Calculated properties

According to r2SCAN meta-GGA, Gd₃Al₂C₂N₂ in No. 166 has a net magnetic moment of 0.79 μB/atom.
According to r2SCAN+D4, SbSeOF₇ in No. 2 has a net magnetic moment of 0.00 μB/atom.
According to PBEsol against the same mixture, MgAgSb (magnesium silver antimonide) in No. 63 (compare: mixture) has an energy in PBEsol above the mixture of its competing phases of 25 meV per atom.
According to DFT (PBE), BaIr₂B₂ in No. 70 has a formation energy of -0.51 eV/atom.
According to r2SCAN meta-GGA, AgTaF₆ (silver hexafluorotantalate) in No. 225 has a net magnetic moment of 0.00 μB/atom.
At the r2SCAN+rVV10 level, CsRbO in No. 14 shows a density of 4.95 g/cm³, an energy above competing phases of 10 meV/atom and a cohesive energy of 2.63 eV/atom.
According to DFT (PBE), NaCdAs in P4/nmm has a volume of 24.3 Å³/atom. Measurements on NaCdAs (Pnma) find a volume of 22.71 Å³/atom (diffraction).
At the r2SCAN+U level, CsFeMo₂O₈ in No. 147 shows a volume of 18.4 Å³/atom.